Simulation summary

crystal	symmetry	system	functional	calculated minimum direct band gap [eV]	experimental value
rhombohedral C3Si2	R3m	-	r2SCAN	1.791	-
tetragonal MgNb2O6	P42/mnm	biaxial ε∥ = -1.5%, (001) plane	PBEsol	2.409	unstrained MgNb2O6 (Pbcn): optical gap = 4.2 eV (single crystal, 15 K, optical absorption edge)
cubic Li2TaNbO6	Fm-3m	-	PBE0@PBE	4.511	-
monoclinic GeSi2O6	C2	-2.4% biaxial strain parallel to (001), zero out-of-plane strain	HSE06@PBE	6.922	-
Ba2ZrTiO6	P4/mmm	at 16 GPa	HSE06	3.602	-
CdSiN2	P3m1	at 10 GPa	HSE06+D3(BJ)	0.688	-
Ga8P5As3	Pm	+1.5% biaxial strain in the (100) plane	HSE06@PBE	1.506	-
trigonal Ga3AlN4	P3m1	[0001] axis strained uniaxially by +0.8%	GW (G0W0@PBEsol)	3.535	Ga3AlN4 (alloy, P63mc): band gap = 3.95 eV (film, 106 nm, 300 K, spectroscopic ellipsometry)
cubic Lu2Ge2O7	Fd-3m	in the Lu2Zr2O7 lattice	PBE0	4.164	-
monoclinic HfWO5	Pm	-	PBEsol	0.575	-
GeHf3O8	Cmmm	-	PBE	2.388	-
tetragonal ScNaZr2O6	I-42m	-	PBEsol	3.253	-